Simulation summary

Calculations on Sc2Zr2O7 (space group Fd-3m) with PBEsol yield a cell volume per atom of 11.9 Å³/atom.

Calculations on NiPt3Ge2Si2 (space group Pm) with MACE-MPA-0 (machine-learned potential) yield a cell volume per atom of 15.3 Å³/atom.

With rev-vdW-DF2, we obtain for W2Se3Te (space group P3m1) (+0.5% biaxial strain in the (0001) plane) a cell volume per atom of 21.9 Å³/atom.

With SevenNet-l3i5 (machine-learned potential), we obtain for tetragonal barium metatitanate a cell volume per atom of 13.5 Å³/atom. Experimentally, BaTiO3 (P4mm) has a volume of 12.81 Å³/atom (298 K, diffraction).

Calculations on ScBiAl₂O₆ (space group No. 146) (+0.8% [0001] uniaxial strain) with MACE-MPA-0 (machine-learned potential) yield a cell volume per atom of 10.9 Å³/atom.

With PET-OMat-S (machine-learned potential), we obtain for SrScB₄C₄ (space group No. 83) (-3% [110] uniaxial strain) a cell volume per atom of 10.4 Å³/atom.

Calculations on rhombohedral lanthanum gallium oxide with r2SCAN yield a cell volume per atom of 11.8 Å³/atom. Experiment gives it a volume of 11.91 Å³/atom (diffraction).

Calculations on HfZrTi₂Si₈ (space group No. 8) (external pressure of 6 GPa) with PET-MAD-S 1.6 (machine-learned potential) yield a cell volume per atom of 14.6 Å³/atom.

With LDA, we obtain for CaCu5-type YCu5 (space group P6/mmm) a cell volume per atom of 13.8 Å³/atom. Experiment gives YCu5 (P6/mmm) a volume of 14.81 Å³/atom (diffraction).

With PBEsol, we obtain for sodium aluminum molybdate (NaAlMo₂O₈) (space group No. 164) (external pressure of 1.5 GPa) a cell volume per atom of 13.6 Å³/atom. In experiments on NaAlMo2O8 (C2/c) at ambient pressure, the volume is 14.07 Å³/atom (diffraction).

With r2SCAN, we obtain for SnSi₂ (space group No. 12) a cell volume per atom of 24.2 Å³/atom.

With PBEsol+D3, we obtain for Janus SnSSe (space group No. 156) (+2.4% [112̄0] uniaxial strain) a cell volume per atom of 23.6 Å³/atom.